Computed values

When rhombohedral NaN₃ (uniaxial strain ε = +2% along [112̄0]) is calculated with r2SCAN (remark: doubtful: the cells may differ in a second way, such as a distortion that only some of them made, so their differences needn't come from the stated change), the V/N is 14 A^3/atom. We ran PBEsol on antifluorite K2Se (Fm-3m) and found that its V/N is 36 A^3/atom. Experimentally, it has a volume of 37.69 Å³/atom (diffraction). We ran revPBE on hcp Ag and found that its V/N is 18 A^3/atom. In the lab, it shows a volume of 17.81 Å³/atom (diffraction). We ran PET-OMAD-S (machine-learned potential) on LuCuS₂ (#156) and found that its V/N is 19 A^3/atom. Experiment gives LuCuS2 (Pnma) a volume of 20.06 Å³/atom (diffraction). When wurtzite ZnS (uniaxial strain ε = +0.8% along [0001]) is calculated with Stillinger-Weber (force field), the V/N is 20 A^3/atom. Measurements on unstrained ZnS (P63mc) find a volume of 19.81 Å³/atom (diffraction). When rocksalt PbSe (#225) (uniaxial strain ε = +3.6% along [001]) is calculated with GFN1-xTB (tight binding), the V/N is 27 A^3/atom. Experimentally, unstrained PbSe (Fm-3m) has a volume of 28.71 Å³/atom (diffraction). We ran PBE on fluorite-type SrCl2 (Fm-3m) (at 1.5 GPa) and found that its V/N is 28 A^3/atom. Measurements on SrCl2 (Fm-3m) at ambient pressure find a volume of 28.30 Å³/atom (diffraction). When 2H-AlAuO2 (P63/mmc) is calculated with PET-OMat-S (machine-learned potential), the V/N is 11 A^3/atom. When galena (PbS) ((001)-plane biaxial strain: +2%) is calculated with PET-OMAD-S (machine-learned potential), the V/N is 27 A^3/atom. Measurements on unstrained PbS (Fm-3m) find a volume of 25.86 Å³/atom (120 K, diffraction). We ran PBE on anti-rutile Ti₂N ((001)-plane biaxial strain: +3.6%) and found that its V/N is 13 A^3/atom. Measurements on unstrained Ti2N (P42/mnm) find a volume of 12.37 Å³/atom (diffraction). When hcp Sc (P63/mmc) is calculated with AM05, the V/N is 24 A^3/atom. Measurements on Sc (P63/mmc) find a volume of 24.97 Å³/atom (diffraction). We ran PBEsol on carobbiite (KF) and found that its V/N is 19 A^3/atom. Experimentally, it has a volume of 19.11 Å³/atom (diffraction).